Simulation summary

Mg4Pd2GaAl in P-6m2 / r2SCAN+SOC (remark: doubtful) / density of states N(E) averaged over approximately E_F ± 0.4 eV 0.262 states/eV per atom
cubic Mg6Bi2N(1 1 1) surface in Fm-3m, 20.8 Å film / mTASK / density of states N(E) averaged over approximately E_F ± 0.2 eV 0.151 states/eV per atom
tetragonal SmRuGe(1 0 0) surface in P4/nmm, 6.4 Å film / GGA-PBEsol / total magnetic moment per atom 1.86 μ_B/atom
tetragonal Rh2PdZn3(1 1 0) surface in P4/mmm, 8.4 Å film / GGA-PBEsol / work function φ 4.84 eV
orthorhombic TlF(0 1 0) surface in Pmmn, 17.8 Å film / r2SCAN meta-GGA / electron affinity χ 2.63 eV
monoclinic KTlO in C2/m / HSE06 hybrid DFT / lattice parameter along the a axis 13.05 angstrom / b lattice parameter 3.642 angstrom / lattice parameter c 6.321 angstrom / crystal density 5.997 g/cm^3 / mean nearest-neighbour distance 2.449 angstrom / conventional-cell β 107.0 degrees; vs observed: a = 12.87, b = 3.621, c = 6.286 Å (structure determination, on the paper's own axes)
RbAgI2 in I-4m2, neutral Ag interstitial, 36-atom cell, from the pure elements / r2SCAN+rVV10 / E_form 2.09 eV
Mg8La in I4/mmm, (110) surface, 13.6 Å film / r2SCAN meta-GGA / work function φ 3.43 eV
tetragonal CuAu5Sn4(1 1 0) surface in I4, 17.8 Å film / r2SCAN meta-GGA / mean nearest-neighbour distance 2.713 angstrom / extent of the slab's atomic coordinates along the surface normal 16.42 angstrom / shortest interatomic distance 2.595 angstrom
rhombohedral Ga7Te10 in R32, C replacing Ga (site 1 of 3), 1 in 14 / HSE06 hybrid DFT (remark: doubtful) / total magnetic moment per cell 0.500 μB / largest atomic spin magnetic moment 0.067 μB
monoclinic Ti3Zn2Ga in C2/m, Al replacing Ga, 1 in 6 / GGA-PBEsol / energy of substitution 0.35 eV
La4PdNi in P4/mcc / HSE06 hybrid DFT / density of states N(E) averaged over approximately E_F ± 0.4 eV 0.913 states/eV per atom
monoclinic Cu2ZrTe3 in C2/m / GGA-PBEsol / V/N 24.1 Å^3/atom
ScSbSe2Te, S replacing Te (next to 3 Sb) in a sheet, 1 in 6 / r2SCAN meta-GGA / energy of substitution -0.27 eV
ScSnTe in P4/nmm, Ti substituting for Sc, 1 in 8 / GGA-PBEsol / density of states N(E) averaged over approximately E_F ± 0.4 eV 0.471 states/eV per atom
trigonal ZrTaC2 in P3m1 / vdW-DF-cx / density of states N(E) averaged over approximately E_F ± 0.4 eV 0.270 states/eV per atom